We ran PBE0@PBE on Sn2SiGeO8 (Immm) (+3% biaxial strain in the (001) plane) and found that its computed minimum vertical band gap is 2.765 eV.
When TaVO5 (I4mm) is calculated with DFT (PBE), the computed minimum vertical band gap is 0.164 eV.
We ran PBEsol+D3(BJ)+U on ordered Cd0.5Zn0.5S0.5Se0.5 (P3m1) (-1.5% equibiaxial strain in (0001)) and found that its computed minimum vertical band gap is 0.678 eV. In experiments on Cd0.5Zn0.5S0.5Se0.5 (wurtzite, P63mc), the band gap is 2.45 eV (film, 300 K, optical transmission).
We ran GLLB-SC on lithium bismuthide (Li3Bi) (P6_3/mmc) and found that its computed minimum vertical band gap is 1.650 eV.
When tungsten dioxide (WO2) (R3m) is calculated with HSE06@PBE, the computed minimum vertical band gap is 2.236 eV.
When rhombohedral KNbO3 (R3m) is calculated with GW (G0W0@PBE), the computed minimum vertical band gap is 4.349 eV.
We ran DFT-LDA on Sn2ZrBa3O9 (P-3m1) (in the unit cell of Sr3ZrSn2O9) and found that its computed minimum vertical band gap is 2.901 eV.
We ran DFT (PBE) on rock salt lead telluride (+2.4% uniaxial strain parallel to [001]) and found that its computed minimum vertical band gap is 0.897 eV. Experimentally, unstrained PbTe (rocksalt, Fm-3m) has a smallest direct gap of 0.32 eV (300 K, direct).
We ran HSE06 hybrid DFT on Zr2PbBaO6 (P4/mmm) and found that its computed minimum vertical band gap is 4.870 eV.
When In2GaP3 (P3m1) is calculated with HSE06@PBE, the computed minimum vertical band gap is 1.107 eV.
When ordered Sn0.25Ge0.5Si0.25O2 (C2/m) is calculated with DFT-LDA, the computed minimum vertical band gap is 2.165 eV.
When ordered Mg0.5Zn0.5S0.75Se0.25 (Amm2) (+2% equibiaxial strain in (100)) is calculated with DFT (PBE), the computed minimum vertical band gap is 1.850 eV.
We ran DFT (PBE) on ordered W0.5Mo0.5O3 (Amm2) (sheared by +3.6% between the [100] and [010] axes) and found that its computed minimum vertical band gap is 1.627 eV.
When antimony(III) telluride (Sb2Te3) (Pnma) (-1.2% uniaxial strain parallel to [001]) is calculated with HSE06@PBE, the computed minimum vertical band gap is 0.739 eV.
We ran HSE03 on Ga3AlAs4 (Amm2) (at 6 GPa) and found that its computed minimum vertical band gap is 1.661 eV. Measurements on Ga0.75Al0.25As (alloy, F-43m) find a band gap of 1.81 eV (film, 300 K, direct, reflectivity).
We ran PBE0 on hawleyite (cadmium sulphide) (+1.5% biaxial strain parallel to (110), zero out-of-plane strain) and found that its computed minimum vertical band gap is 2.497 eV. In the lab, unstrained CdS (sphalerite, F-43m) shows a band gap of 2.42 eV (298 K).
When lanthanum chloride (LaCl3) (Fm-3m) is calculated with PBEsol+SOC, the computed minimum vertical band gap is 2.368 eV. In experiments on LaCl3 (P63/m), the band gap is 7.0 eV.
We ran r2SCANh on ordered Hf0.5Ti0.5O2 (P2_1/c) (+1% uniaxial strain parallel to [100]) and found that its computed minimum vertical band gap is 3.453 eV.
When InGa5N6 (P2/m) is calculated with DFT (PBEsol) (remark: doubtful: the gap is so narrow that the bands may be crossed or inverted), the computed minimum vertical band gap is 0.623 eV.
We ran r2SCAN meta-GGA on ZnCd4MgTe6 (Cm) (-0.5% equibiaxial strain in (001)) and found that its computed minimum vertical band gap is 1.438 eV.
We ran DFT (PBEsol) on B2NP (P3m1) (remark: doubtful: the gap is so narrow that the bands may be crossed or inverted) and found that its computed minimum vertical band gap is 0.883 eV.
We ran DFT (PBEsol) on Ca2Na3Cl7 (I4/mmm) and found that its computed minimum vertical band gap is 3.749 eV.
When CsH2PO4 (P21/m) (-1.5% uniaxial strain along [001]) is calculated with r2SCAN+D3(BJ), the computed minimum vertical band gap is 6.112 eV.
When ordered In0.25Ga0.5Al0.25P (Pm) is calculated with DFT (PBE), the computed minimum vertical band gap is 1.075 eV.
When ScInAlN3 (I4mm) (+1.5% biaxial strain in the (001) plane) is calculated with HSE06 hybrid DFT, the computed minimum vertical band gap is 2.165 eV.
We ran HSE06 hybrid DFT on LuOBiS2 (P4/nmm) (in the unit cell of LaOBiS2) and found that its computed minimum vertical band gap is 1.309 eV.
When cubic perovskite potassium lead tribromide (Pm-3m) is calculated with GW (G0W0@PBE), the computed minimum vertical band gap is 2.477 eV.
When ordered In0.5Ga0.5N (P3m1) is calculated with DFT-LDA, the computed minimum vertical band gap is 0.447 eV. In the lab, In0.5Ga0.5N (alloy, wurtzite, P63mc) shows a band gap of 1.75 eV (film, 295 K, optical absorption).
We ran DFT (PBEsol) on a nanosheet of BiSb3Se2Te4 (+1% uniaxial strain along the shortest lattice vector) and found that its computed minimum vertical band gap is 0.902 eV.
We ran SCAN on Ga4P3As (Cm) (+3% uniaxial strain along [010], other dimensions held) and found that its computed minimum vertical band gap is 1.257 eV.
We ran revPBE on indium disilicate (In2Si2O7) (C2/m) and found that its computed minimum vertical band gap is 2.807 eV.
When a sheet of W2S3Se is calculated with DFT (PBE), the computed minimum vertical band gap is 1.849 eV.